Simulation summary

1. Mg₅CuO₆ (Cmmm), P = 5 GPa: r2SCAN meta-GGA lattice constant a 4.165 Å, lattice constant b 12.45 Å, lattice constant c 4.165 Å, density 4.324 g/cm³, mean distance to the nearest neighbour 2.066 Å, mean distance from the Cu site to its 6 nearest neighbours 2.086 Å
2. cubic GaSb: vdW-DF2 shear modulus (Hill average) 20.14 GPa, Young's modulus (Hill average) 49.37 GPa, elastic constant C11 50.09 GPa, elastic constant C12 19.92 GPa, elastic constant C44 24.45 GPa, Poisson's ratio (Hill average) 0.226; vs experiment: shear modulus = 34.2 GPa (isotropic average of measured elastic constants), Young's modulus = 85 GPa (polycrystal, 298 K), C11 = 88.39 GPa (298 K, ultrasonic wave velocities), C12 = 40.4 GPa (single crystal, 298 K, adiabatic), C44 = 43.2 GPa (ZnS type, single crystal, adiabatic), Poisson's ratio = 0.3 (sphalerite)